MgZn2Cd2O5 in Cm by DFT (PBEsol) => V/N 13 Å3/atom
wurtzite InN in P63mc, (11-20) surface, 7.1 Å film by DFT (PBEsol) => mean NN distance 2.093 Å, height difference between the highest and lowest nuclei in the film 5.384 Å, shortest interatomic contact 2.058 Å
BePdF₆ in No. 148, point defect Cu_Pd, 1 in 4 by PBEsol+U (remark: doubtful: the moment doesn't fit the electron count, so bands are partly filled on this k-mesh) => cell spin magnetic moment 2.87 μ_B, highest spin moment of any atom 1.096 μ_B
Ti3CoPd2Ge3 in Amm2, (010) surface, 11.5 Å film by WC => computed Eg 0.0 eV
SrCa5 in C2/m, (100) surface, 6.5 Å film by DFT (PBEsol) => computed Eg 0.0 eV
willemite-II Si3N4 in I-43d, neutral O interstitial, 28-atom cell by DFT (PBEsol) => maximum host-atom displacement 0.513 Å
La2NiSi3 in P-6m2, (11-20) surface, 6.0 Å film by SevenNet-l3i5 (machine-learned potential) => specific surface energy 1.0 J/m^2
MnGa₄ in No. 229, neutral point defect V_Mn, 30-atom cell, Mn-rich by SevenNet-0 (machine-learned potential) => defect formation energy 1.0 eV
dhcp palladium by r2SCAN meta-GGA (remark: doubtful) => DOS near EF (about ±0.4 eV) 1.594 states/eV per atom
AlF₃ (aluminum trifluoride) in No. 221, neutral point defect Fᵢ, 32-atom cell by PBE+D3(BJ) => cell spin magnetic moment 1 μ_B, highest spin moment of any atom 0.670 μ_B
zinc-blende aluminium phosphide, (110)-oriented surface, 17.4 Å film by HSE03 => electron affinity χ 4.4 eV
Ga3P3H2 in R3m, sheet, 2 layers by PBE+D3(BJ) (remark: doubtful) => E_vac − E_VBM 2.7 eV
In₂Si₂O₇ (indium pyrosilicate) in No. 12 by DFT (PBE) => mean nearest-neighbour (NN) distance of silicon for a coordination number of 4 1.643 Å
shandite-type Co3Pb2S2 in R-3m, Al substituting for Pb (8-fold site), 25% Al by r2SCAN meta-GGA => a-axis length 5.354 Å, c-axis length 13.85 Å, mean distance between the dopant and its 8 nearest neighbours 2.766 Å, lattice volume change on a per-atom basis -5.840 %
InGaScAlO₆ in No. 8 by MACE-MPA-0+D3(BJ) (machine-learned potential) => modulus of rigidity (Hill average) 39.02 GPa, isotropic Young's modulus in the Voigt–Reuss–Hill (VRH) scheme 106.3 GPa, Γ-point frequency of the computational cell's topmost phonon branch 701.5 1/cm, enthalpy of mixing ΔH_mix from the Cm end members InGaAl₂O₆ and InGaSc₂O₆ 59.54 meV per atom, VRH Poisson's ratio 0.362, aggregate compressional wave velocity VP 6.038 km/s
CoAuSi₂ in No. 31, (010)-oriented surface, 5.5 Å film by PW91 => specific surface energy 1.3 J/m^2
ZrPtGe2 in Pmn21, (100) surface, 8.1 Å film by PET-OMat-S (machine-learned potential) => specific surface energy 1.1 J/m^2
Hf₄SeS₇, nanosheet by HSEsol => electron affinity χ 5.1 eV
tetragonal zirconium oxide, (100)-oriented surface, 9.0 Å film by HSE06@PBE => electron affinity χ 1.4 eV [measured: ZrO2 (phase not stated): electron affinity = 2.4 eV]
HgZnS₂ in No. 156, point defect As_S (site 1 of 6), 1 in 18 by r2SCAN+rVV10 => ΔE_sub 1.8 eV
Sr₂Ba₂IrRhO₈ in No. 38 by DFT (PBEsol) => density ρ 7.211 g/cm3, mean NN distance 2.157 Å, a-axis length 5.571 Å, lattice constant b 5.571 Å, c-axis length 12.96 Å, mean nearest-neighbour (NN) distance of rhodium for a coordination number of 6 2.010 Å
NbWAl₆ in No. 65, neutral point defect V_Al (site 2 of 3), 32-atom cell by DFT (PBEsol) => DOS near EF (about ±0.4 eV) 0.178 states/eV per atom
2H-aluminium nitride, (10-10)-oriented surface, 8.0 Å film by DFT (PBE) (remark: doubtful: it includes the strain energy of another functional's geometry) => specific surface energy 2.2 J/m^2
shandite Co₃Sn₂S₂ by PET-OMat-S (machine-learned potential) => V/N 16 Å3/atom [measured: volume = 15.54 Å³/atom (diffraction)]
SiGe₂N₄ in No. 11 by DFT (PBE) => density ρ 4.537 g/cm3, mean NN distance 1.789 Å, a-axis length 7.944 Å, lattice constant b 3.047 Å, c-axis length 7.976 Å, β angle of the conventional unit cell 119.6 deg
InAl₃Ga₂N₆ in No. 8, point defect Eu_In, 1 in 4 by DFT (PBEsol) => cell spin magnetic moment 6 μ_B, highest spin moment of any atom 5.892 μ_B
Li₃Ti₈O₁₆ in No. 115 by DFT (PBEsol) => a-axis length 5.909 Å, c-axis length 8.353 Å
MoPBr in No. 160, nanosheet, 4 layers by DFT-LDA => computed Eg 0.0 eV
InGaSeTe in No. 160, nanosheet, 3 layers by PBE+D3 (remark: doubtful) => E_vac − E_VBM 4.4 eV
YB6 in Pm-3m, (111) surface, 4.7 Å film by r2SCAN meta-GGA => electron affinity χ 4.4 eV
LiScS₂ in No. 156 by DFT (PBE) => a-axis length 3.986 Å, c-axis length 19.78 Å
WMo₃ in No. 123, (110)-oriented surface, 4.4 Å film by DFT (PBEsol) => specific surface energy 3.1 J/m^2